[r2SCAN] S3SeTe3Zn7 (space group R3m): density = 5.070 g/cm³, mean distance to the nearest neighbour = 2.433 Å, lattice constant a = 4.067 Å, lattice constant c = 69.66 Å, mean distance from the Zn site to its 4 nearest neighbours = 2.494 Å
[PBEsol] Cu2MgS4Si (space group I-42m): volume = 18.3 Å³ per atom [measured: Cu2MgS4Si (Pmn21): volume 18.83 Å³/atom (293 K, diffraction)]
[PBEsol+U] rutile CrO2 (space group P42/mnm) (remark: not the ground state): volume = 9.7 Å³ per atom [measured: volume 9.50 Å³/atom (diffraction)]
[r2SCAN] Ba3Al2MoO9 (space group P-3m1), at 6 GPa: calculated band gap = 1.95 eV